Compound; Symmetry; System; Method; Remark; top zone-centre optical mode [cm-1]; experimental value
cesium magnesium copper selenide CsMgCuSe2; Cmme, No. 67; -; GGA-PBEsol; without LO-TO splitting; 335; -
Sc4Pd3PtBi4 intermetallic; P-43m, No. 215; -; HSE06 hybrid DFT; without LO-TO splitting; 223; -
Sc3YO; Pm-3m; at 0.5 GPa; PET-OMat-S (machine-learned potential); without LO-TO splitting; 250; -
PdNi2Sn4; R-3m; -; MACE-MPA-0 (machine-learned potential); without LO-TO splitting; 192; -
VWRhPt intermetallic; Pmmm, No. 47; [100], [001] shear strain component = +3%; HSEsol; without LO-TO splitting; 260; -
YBaB2O6; R-3, No. 148; -; WC; without LO-TO splitting; 1246; -
strontium magnesium oxide SrMgO2; P3_121, No. 152; constrained to the BaMgO2 lattice; r2SCAN meta-GGA; without LO-TO splitting; 572; -
Cs3KAu2AsP; Pm; +2% biaxial strain in the (001) plane; GGA-PBEsol; without LO-TO splitting; 293; -
lanthanum cobalt iodide La2Co2I; P-6m2, No. 187; -; MACE-MPA-0 (machine-learned potential); without LO-TO splitting; 173; -
GeNb2GaSb2; P-4m2, No. 115; -; HSE06 hybrid DFT; without LO-TO splitting; 250; -
Pt5Au intermetallic; P4/mmm, No. 123; -1.2% biaxial strain parallel to (001); GGA-PBEsol; without LO-TO splitting; 188; -
rhombohedral Al4C3; R-3m; +2% biaxial strain in the (10-10) plane; GGA-PBEsol; without LO-TO splitting; 808; unstrained Al4C3 (R-3m): highest zone-centre phonon = 864.4 cm⁻¹ (powder, Raman)
Ge3S4Te2; P-3m1, No. 164; -; rVV10; without LO-TO splitting; 347; -
Na2Ga2OSe3; C2; -; HISS; without LO-TO splitting; 662; -
LuTeCl; P4/nmm, No. 129; -; HSE06 hybrid DFT; without LO-TO splitting; 279; -
Zr2MgAl intermetallic; Cmmm, No. 65; -; GGA-PBEsol; without LO-TO splitting; 304; -
strontium bismuth selenide Sr3Bi2Se6; R-3m, No. 166; uniaxial strain ε = -0.5% along [1-100]; MACE-MPA-0+D3(BJ) (machine-learned potential); without LO-TO splitting; 197; -
silver aluminum selenide; P3m1, No. 156; uniaxial strain ε = +1.5% along [1-100]; HSE06 hybrid DFT; without LO-TO splitting; 365; -
tungsten trioxide; P-42_1m, No. 113; -; PET-OMat-S (machine-learned potential); "doubtful; without LO-TO splitting"; 984; -
Cu3Ni intermetallic; R-3m, No. 166; -; r2SCAN meta-GGA; without LO-TO splitting; 276; -
PbGe2Br6; C2/m, No. 12; -; PET-MAD-S 1.6 (machine-learned potential); without LO-TO splitting; 227; -
yttrium zinc germanide YZn2Ge; P4/mmm, No. 123; +2.4% biaxial strain in (001), no Poisson relaxation; PET-OMAD-S (machine-learned potential); without LO-TO splitting; 207; -
NbPd2Al intermetallic; P4/mmm, No. 123; -; AM05; without LO-TO splitting; 318; -
hafnium copper silicide HfCuSi2; P4/nmm, No. 129; +2.4% biaxial strain parallel to (001); GGA-PBEsol; without LO-TO splitting; 346; -